Calculated properties

tiemannite (mercury selenide), -1% uniaxial strain along [111]; r2SCAN+rVV10; atomic volume: 29.2 A^3/atom [observed: unstrained HgSe (F-43m): volume 28.15 Å³/atom (diffraction)]
NiMo2Ti3 in P4/mmm, no. 123; TPSS; atomic volume: 14.8 A^3/atom
CaS3 in Aea2; r2SCAN+D3(BJ); lowest Γ-point phonon frequency excluding acoustic modes (imaginary reported as negative): -47.13 cm⁻¹
SnInZr2 in P4/mmm, no. 123; r2SCAN; formation energy from the elements: -0.44 eV atom⁻¹
CsCl-type MnNi; HSEsol; atomic volume: 12.5 A^3/atom [observed: volume 13.23 Å³/atom (diffraction)]
InBNP in R3m, no. 160, at 10 GPa; r2SCAN; atomic volume: 13.1 A^3/atom
TaNbWC3 in Fmm2; HSE06; atomic volume: 10.7 A^3/atom
ZnNaSH in R-3m, no. 166; PET-MAD-S 1.6 (machine-learned potential); formation energy from the elements: -0.78 eV atom⁻¹